DFT results

Compound  Space group  Case  Theory  Remark  Result  lab value
HgTl2PbBr4  C2/m  -2.25% biaxial strain in the (010) plane  DFT-r2SCAN  -  E_strained − E_unstrained 2.675 meV atom⁻¹; mean in-plane stress σ∥ (positive = tensile) -0.561 GPa  -
Y2CoGe3  Cm  -  DFT-PBEsol  without LO-TO splitting  highest phonon wavenumber at q = 0 (without LO–TO splitting) 301 cm⁻¹  -
PtAl4  I4/mmm  -  DFT-HSE06  -  near-Fermi-level density of states (DOS, window half-width ≈ 0.2 eV) 0.262 states/eV per atom  -
TaPtGa  F-43m  -  DD-RSH-CAM  -  theoretical lowest direct band-gap energy E_dir 1.161 eV  -
SnTaNbS5O  Cm  -  SevenNet-0 (machine-learned potential)  doubtful: the cell and its end members may not have kept one structure  energy of mixing ΔE_mix (reference states: SnTaNbO6 and SnTaNbS6, both in space group Cm) -4.835 meV atom⁻¹  -
LaGd2Pb9  P-3m1  -  DFT-PBEsol  -  ΔEf -0.43 eV atom⁻¹  -
In3AlAs4  P3m1  -  DFT-PBEsol  doubtful: the gap is so narrow that the bands may be crossed or inverted  theoretical lowest direct band-gap energy E_dir 0.049 eV  -
RbTaOI3Br  P1  -  DD-RSH-CAM  -  theoretical bandgap 2.51 eV  -
ScIn2AlN4  I-4  -  DFT-PBEsol  -  hole conductivity effective mass (directional harmonic mean) 3.613 m_e; Voigt–Reuss–Hill shear modulus 58.42 GPa; aggregate Young's modulus Y (VRH) 155.5 GPa; C11 195.3 GPa; C12 131.0 GPa  -
MnAu5  P-62m  -  r²SCAN+rVV10  -  atomic volume 16.9 Å^3/atom  -
Ga3AlPSb3  Cm  -  DFT-r2SCAN  -  lowest zone-center optical phonon frequency (negative if imaginary) 51.84 cm⁻¹  -
GdVO4  P2/c  in the unit cell of GdTaO4  DFT-PBEsol  -  lowest zone-center optical phonon frequency (negative if imaginary) -116.4 cm⁻¹  -
Fe3Rh4Ge  P4/mmm  at 8 GPa  DFT-PBEsol  -  total magnetic moment per atom 1.46 Bohr magnetons per atom  -
Ca4PCl5  C2/m  uniaxially strained by -1% along [100]  DFT-PBEsol  -  lowest zone-center optical phonon frequency (negative if imaginary) 56.36 cm⁻¹; direction-averaged optical dielectric constant 3.663; directionally averaged long-wavelength refractive index 1.914  -
Cd4S2SeTe  I-42m  -  r²SCAN+rVV10  -  ΔEf -0.71 eV atom⁻¹  -
Ba2TiMnO6  Fm-3m  -  HISS  not the ground state  lowest zone-center optical phonon frequency (negative if imaginary) -190.1 cm⁻¹  -
LuScAs2O8  I-4m2  +3% shear strain between [001] and [100]  DFT-r2SCAN  -  mean NN distance 1.767 Å  -
Cs4TeHI  I4mm  -  r²SCAN+D3(BJ)  doubtful: it includes the strain energy of another functional's geometry  ΔEf -1.18 eV atom⁻¹  -
Ti5TaIr2  P-4m2  -  DFT-r2SCAN  -  cell parameter a 5.024 Å; lattice parameter c 5.009 Å; ρ_calc 10.57 g/cc; mean NN distance 2.578 Å  -
TiClI3  P63mc  at 6 GPa  rVV10  without LO-TO splitting  highest phonon wavenumber at q = 0 (without LO–TO splitting) 453 cm⁻¹  -
CuZnVO4  Cmcm  -  DFT-PBEsol  -  Voigt–Reuss–Hill shear modulus 44.14 GPa; aggregate Young's modulus Y (VRH) 120.1 GPa; maximum zone-centre vibrational frequency of the computational cell 815.8 cm⁻¹; Poisson's ratio from the Hill-averaged bulk and shear moduli 0.360; vL (polycrystal) 6.151 km s⁻¹; polycrystalline shear wave velocity 2.877 km s⁻¹  -
SnSi3O8  C2/m  -  PET-OMAD-S (machine-learned potential)  -  Voigt–Reuss–Hill shear modulus 167.4 GPa; aggregate Young's modulus Y (VRH) 413.3 GPa; Poisson's ratio from the Hill-averaged bulk and shear moduli 0.235; vL (polycrystal) 9.650 km s⁻¹; polycrystalline shear wave velocity 5.682 km s⁻¹; elastic Debye temperature θD 906.9 K  -
MgNbPt2  P4/mmm  -  DFT (LDA)  without LO-TO splitting  highest phonon wavenumber at q = 0 (without LO–TO splitting) 310 cm⁻¹  -
SiC  Imm2  at 4 GPa  DFT-PBEsol  without LO-TO splitting  highest phonon wavenumber at q = 0 (without LO–TO splitting) 945 cm⁻¹  SiC (3C (zinc blende), F-43m) at ambient pressure: highest zone-centre phonon = 797.5 cm⁻¹ (292 K, FTIR reflectance)